First-principles data

cubic LiZr₃N₄ (lithium zirconium nitride) (space group Pm-3m, no. 221) by r²SCAN -> formation energy -1.7 eV per atom
rhombohedral B2 O6 Sn1 Zn1 (space group R-3, no. 148), (0001) slab by r²SCAN -> ionization potential 6.5 eV
IrOs2SbTe5 (space group Pnma) by r²SCAN -> formation energy -0.2 eV per atom
orthorhombic PbRh₂O₄ (lead rhodium oxide) (space group Pmmn, no. 59) by r²SCAN -> net magnetic moment 0.0 μB per atom
MnAl2O4 spinel (space group Fd-3m), temperature: 300 by Boltzmann equation in the hybrid HSE06 (remark: without scattering by spins) -> mean lattice thermal conductivity at 300 K by the Boltzmann equation in HSE06 19.00 W/(m K), lattice thermal conductivity in its worst direction at 300 K by the Boltzmann equation in HSE06 19.00 W/(m K), ratio of the best direction's lattice thermal conductivity to the worst's at 300 K by the Boltzmann equation in HSE06 1.00
WC-type VN, spin-orbit: if heavy by r²SCAN -> phonon-limited resistivity at 300 K along the best direction 19.39 μΩ cm, ratio of the highest to the lowest resistivity by direction 1.10, phonon-limited resistivity at 77 K by Ziman's formula in r2SCAN, with any correction for spin-orbit coupling 0.64 μΩ cm, rise of the phonon-limited resistivity with temperature at 300 K in r2SCAN, with any correction for spin-orbit coupling 0.578 % per K, Drude lifetime of the electrons at 300 K in r2SCAN, with any correction for spin-orbit coupling 94.9 fs, plasma energy in r2SCAN, with any correction for spin-orbit coupling 1.61 eV
triclinic K1 Na3 O28 Si8 Ta4 (space group P1, no. 1) by r²SCAN -> density 3.93 g/cm³, energy above competing phases 37 meV/atom, cohesive energy 6.42 eV/atom
delafossite AgScO₂ (space group R-3m, no. 166) by DD-r2SCANH with spin-orbit coupling -> calculated band gap 4.0 eV [measured: optical gap 3.8 eV (powder, diffuse reflectance)]